DFT results

Crystal	Symmetry	Case	Theory	Result	measured
As₄B₅Ge	I-4	spin-orbit: if heavy	r2SCAN	minimum over directions of the phonon-limited resistivity ρ at room temperature (r2SCAN, with SOC correction if any) 15.28 μΩ-cm; resistivity anisotropy ρ_max/ρ_min (r2SCAN, with any spin-orbit correction) 1.02; Ziman resistivity ρ_e-ph at T = 77 K (r²SCAN plus SOC correction, if any) 1.03 μΩ-cm; temperature coefficient of the phonon-limited resistivity at room temperature 0.552 % per K; τ_Drude (300 K, r2SCAN, SOC-corrected where applicable) 15.8 fs; r2SCAN plasma energy including any spin-orbit correction 4.46 eV	-
KSb₂Se₄	P-1	-	strained cells' stresses (r²SCAN+rVV10)	longitudinal modulus C_L as entered in AMSET 33 GPa	-
La₃N₅Ru	P4/ncc	gap: HSE06, wavelength: 248, period: 100, width: 30, height: 150	Meep, on r²SCAN+rVV10	WGP extinction ratio at 248 nm 40.2 dB; wire grid polarizer transmission (248 nm) 43 %	-
wulfenite (MoO₄Pb)	I4₁/a	-	r2SCAN	atomic volume 15 Å³/atom	volume 14.88 Å³/atom (diffraction)
Al₂BaMgO₁₂Sc₂Si₂	C2	-	r2SCAN	bulk modulus B 98 GPa	-
LaPt	Cmcm	(010)-oriented surface	r2SCAN	workfunction 2.5 eV	-
AcHO	Pnma	-	r2SCAN	bulk modulus B 80 GPa	-
MgMoN2	P63/mmc	-	r²SCAN with the gap of HSE06, with independent particles	film k at 365 nm 1.12; index of refraction of the film at 365 nm 3.97	-